Simulation summary

[PBE] lanthanum nickel zinc silicide (LaNiZnSi) in Cmmm, (1 0 0) face, 4.2 Å slab: surface energy = 1.08 J/m²
[WC] W2Mo in I4/mmm, (001) surface, 9.4 Å film (remark: doubtful: it includes the strain energy of another functional's geometry): surface energy = 4.40 J/m²
[HSE06@PBE] Mo2S3Se in Pm, sheet, 2 layers: calculated band gap = 1.56 eV [experiment: Mo2S3Se (alloy, P63/mmc): optical gap = 1.79 eV (1 layer, photoluminescence)]
[LDA] HfTi2Fe in P4/mmm, (110) surface, 8.4 Å film (remark: doubtful): calculated band gap = 0.00 eV
[LDA] GeO2 in I4/mmm: energy of formation = -1.75 eV per atom [experiment: GeO2 (hexagonal, P3121): formation enthalpy = -551 kJ/mol, or -1.904 eV/atom (298 K)]
[PBEsol] β-Co(0 0 1) surface, 19.3 Å slab: surface energy = 2.90 J/m² [experiment: Co (Fm-3m): mean surface energy = 1.95 J/m² (solid-vapour, near melting point)]
[PBEsol] intermetallic VZn3 in Pm-3m, neutral vacancy on the vanadium sublattice, 32-atom host supercell, V-rich regime: defect formation energy = 1.45 eV
[PBEsol] Rb2SnBrCl5 in I4mm: density = 3.426 g/cm³, mean distance to the nearest neighbour = 2.721 Å, lattice constant a = 7.214 Å, lattice constant c = 10.19 Å, mean distance from Br to its nearest neighbour = 2.599 Å, mean distance from Cl to its nearest neighbour = 2.448 Å